Computed values

Q: What does PW91 give for Li2CaGeO4 in I-42m (-1% biaxial strain in the (001) plane)?
A: The computed minimum direct band gap is 4.326 eV.

Task: estimate the LAK result for Zr3PbSr2O9 in P4/mmm, #123 (at 4 GPa).
Answer: computed minimum direct band gap 3.663 eV

Q: What does PBE0@PBE give for cubic cesium hexafluoroaluminate (+0.5% uniaxial strain along [110])?
A: The computed minimum direct band gap is 9.600 eV.

Q: What does HSE06@PBE give for KYS2 in R-3m (on the lattice of KBiS2)?
A: The computed minimum direct band gap is 4.242 eV.

Experimentally, MgGeN2 (Pna21) has a band gap of 4.28 eV (film, optical transmittance).
Q: What does HSE06 give for MgGeN2 (magnesium germanium nitride) in P3m1, #156?
A: The computed minimum direct band gap is 1.260 eV.

Task: estimate the HSE06 result for InBNP in P3m1, #156 (-0.8% biaxial strain in the (0001) plane).
Answer: computed minimum direct band gap 0.688 eV

Q: What does PBE give for a two-dimensional (2D) nanosheet of Y2Te2S (on the lattice of Bi2Te2S)?
A: The computed minimum direct band gap is 1.565 eV.

Q: What does HSE06@PBE give for orthorhombic zinc silicon nitride in Pna21, #33 (+6.75% shear strain between [010] and [001])?
A: The computed minimum direct band gap is 4.803 eV.

In the lab, HfO2 (monoclinic, P21/c) at ambient pressure shows a smallest direct gap of 5.61 eV (powder, 300 K, diffuse reflectance).
Task: estimate the HSE06@PBE result for anatase HfO2 in I41/amd (at 9 GPa).
Answer: computed minimum direct band gap 6.597 eV

Task: estimate the PBE result for Ba2PbO4 (barium orthoplumbate) in Pbam, #55.
Answer: computed minimum direct band gap 1.646 eV

Task: estimate the r²SCAN result for Ti2ZrBa3O9 in P4/mmm, #123 (+3% shear strain between [110] and [001]).
Answer: computed minimum direct band gap 2.275 eV

Q: What does PBE+SOC give for Al2GaSb3 in P3m1, #156 (+0.8% biaxial strain in the (10-10) plane) (remark: doubtful: the gap is so narrow that the bands may be crossed or inverted)?
A: The computed minimum direct band gap is 0.129 eV.